Simulation summary

In the lab, HfNi2Sn (Fm-3m) shows a volume of 15.19 Å³/atom (diffraction). full-Heusler HfNi2Sn was studied in rSCAN, where its V/N equals 15.0 Å³/atom.
orthorhombic Mo3 Nb2 Ti1 (Cmmm, no. 65) was studied in DFT-PBEsol, where its V/N equals 16.0 Å³/atom.
cubic Bi1 O6 Sr2 Ta1 (Fm-3m, no. 225) was studied in MS0, where its V/N equals 15.5 Å³/atom.
rhombohedral Cs1 La1 S1 Te1 (R3m, no. 160) was studied in N12, where its V/N equals 36.7 Å³/atom.
Within BEEF-vdW, orthorhombic Cu1 Mo1 Ti6 (Pmmm, no. 47) is found to have a V/N of 16.3 Å³/atom.
Within MACE-MPA-0 (machine-learned potential), orthorhombic Ba4 O8 Ru1 Ti1 (Cmmm, no. 65) (uniaxially strained by -0.5% along [010]) is found to have a V/N of 15.9 Å³/atom.
trigonal Ge7 Si2 Sn7 (P3m1, no. 156) ((10-10)-plane biaxial strain: -2%) was studied in SOGGA, where its V/N equals 26.3 Å³/atom.
Within PET-OMat-S (machine-learned potential), orthorhombic Mo1 P2 (Cmc21, no. 36) (at p = 12 GPa) is found to have a V/N of 13.9 Å³/atom.
orthorhombic Ag2 Pt6 Zn1 (Fmmm, no. 69) ((001)-plane biaxial strain: +1.2%) was studied in HISS, where its V/N equals 15.5 Å³/atom.
In the lab, Pd2 Si1 (P-62m) shows a volume of 13.94 Å³/atom (diffraction). Within DFT-r2SCAN, tetragonal Pd2 Si1 (I4/mmm, no. 139) is found to have a V/N of 14.1 Å³/atom.
Within PET-MAD-S 1.6 (machine-learned potential), Ba3GeAlSn2 (Imm2) is found to have a V/N of 35.0 Å³/atom.
Within mBEEF, Zr5Ru4In (P4/mmm) (+1.2% uniaxial strain along [100]) is found to have a V/N of 18.2 Å³/atom.
In experiments on LuNi2Sn (Fm-3m), the volume is 15.97 Å³/atom (diffraction). Heusler LuNi2Sn (Fm-3m, no. 225) was studied in DFT (LDA), where its V/N equals 15.1 Å³/atom.
Within PET-OMAD-S (machine-learned potential), hexagonal Mo1 Pt5 (P-62m, no. 189) is found to have a V/N of 14.9 Å³/atom.
Within DFT (LDA), Li4FeAs2 (Immm) is found to have a V/N of 20.8 Å³/atom.
Within DFT-PBEsol, monoclinic Ga1 I3 Na2 (C2/m, no. 12) (ordered, space group C2/m) is found to have a V/N of 33.2 Å³/atom.